Calculated properties

Crystal & Space group & System & Method & Remark & Result & observed \\
\hline
C14 TiCr2 & P63/mmc & -2.25% biaxial strain in the (10-10) plane, other dimensions held & r2SCAN meta-GGA & - & theoretical band gap 0.00 eV & - \\
FePt2Ni & P4/mmm & +4.5% shear strain between [110] and [001] & HSE06 hybrid DFT & doubtful: the cells may be in different spin or electronic states, so their differences needn't come from the stated change & density of states within about 0.2 eV of the Fermi level 0.338 states/eV per atom; spin polarisation near the Fermi level -36.99 %; largest spin moment on one atom 3.722 μB & - \\
TiPt3 & Pmmn & - & DFT-LDA & doubtful: it includes the strain energy of another functional's geometry & formation energy -0.85 eV/atom & - \\
TiNi7 & P-6m2 & on the lattice of VNi7 & SevenNet-l3i5 (machine-learned potential) & - & shear modulus (Hill average) 71.86 GPa; Young's modulus (Hill average) 194.9 GPa; elastic constant C11 322.7 GPa; elastic constant C12 194.4 GPa; elastic constant C13 153.9 GPa; elastic constant C33 378.4 GPa & - \\
Ti2Pt2InSb & I-42d & +1.2% biaxial strain in the (001) plane & DFT (PBEsol) & - & hole mass (harmonic mean over directions) 0.802 m_e; energy relative to the unstrained cell 3.255 meV/atom; mean in-plane stress, positive in tension 2.313 GPa & - \\
cubic antiperovskite SnBa₃O & - & ε_[001] = +3%, uniaxial & DFT-LDA & - & lowest optical phonon at the zone centre (negative if imaginary) 34.05 cm⁻¹ & - \\
In₄NAs₃ & P3m1 & - & M06-SX & - & theoretical band gap 0.00 eV & - \\
CoTi₂ & I4/mmm & ε_[110] = +2.4%, uniaxial & DFT (PBEsol) & - & volume 13.9 Å³/atom & unstrained CoTi2 (Fd-3m): volume 12.70 Å³/atom (diffraction) \\